Computed values

Zn2CdS2Se (No. 156) by DFT-LDA -> average volume per atom 17.4 A^3/atom
Hf3S2Se2Te2 (No. 156) by optB88-vdW -> average volume per atom 26.1 A^3/atom
CaMoO4 (No. 13) by AM05 -> average volume per atom 12.8 A^3/atom [experimental value: CaMoO4 (I41/a): volume = 12.98 Å³/atom (diffraction)]
BiAlF6 (R-3), at 12 GPa by vdW-DF3-opt2 -> average volume per atom 11.3 A^3/atom
Mg5Ni (No. 123) by DFT-LDA -> average volume per atom 18.6 A^3/atom
ZnTe (No. 181), under uniaxial strain of +2.25% in the [0001] direction by WC -> average volume per atom 25.2 A^3/atom [experimental value: unstrained ZnTe (F-43m): volume = 28.08 Å³/atom (diffraction)]
CdTe by PBEsol+U -> average volume per atom 34.3 A^3/atom [experimental value: volume = 34.01 Å³/atom (diffraction)]
hcp Al (P63/mmc) by WC -> average volume per atom 16.4 A^3/atom [experimental value: Al (Fm-3m): volume = 16.41 Å³/atom (diffraction)]
BeGeAs2 (No. 122) by HSE -> average volume per atom 19.7 A^3/atom
TaSi2 (Cmcm) by r²SCAN -> average volume per atom 14.9 A^3/atom [experimental value: TaSi2 (P6422): volume = 14.47 Å³/atom (diffraction)]
Na2AgSb (No. 63) by r²SCAN -> average volume per atom 26.2 A^3/atom [experimental value: volume = 26.50 Å³/atom (diffraction)]
Bi2OSeCl2 (No. 8) by r2SCAN+D3(BJ) -> average volume per atom 24.8 A^3/atom
BaPt2Li4 (No. 139) by MACE-MPA-0 (machine-learned potential) -> average volume per atom 17.9 A^3/atom
Ti2RhPtAl2 (No. 187) by MS-PBEl -> average volume per atom 15.0 A^3/atom
pyrite-type SnO2 (Pa-3), -0.5% uniaxial strain along [111] by rigid-ion Morse (force field) -> average volume per atom 11.1 A^3/atom [experimental value: unstrained SnO2 (P42/mnm): volume = 11.92 Å³/atom (diffraction)]
Be (No. 194) by PBEsol+D3(BJ) -> average volume per atom 7.5 A^3/atom [experimental value: volume = 8.11 Å³/atom (diffraction)]